Calculated properties

| Formula | Space group | Case | Functional | Calculated band gap [eV] | experiment |
|---|---|---|---|---|---|
| r-BN | R3m | sheet, 1 layer | PBE0@PBE | 6.31 | BN (R3m): optical gap 6.15 eV (film, 1 layer, 4 K, deep-UV reflectance contrast) |
| ordered K0.5Na0.5Ta0.5Nb0.5O3 | F-43m, No. 216 | - | HSE06@PBE | 3.63 | - |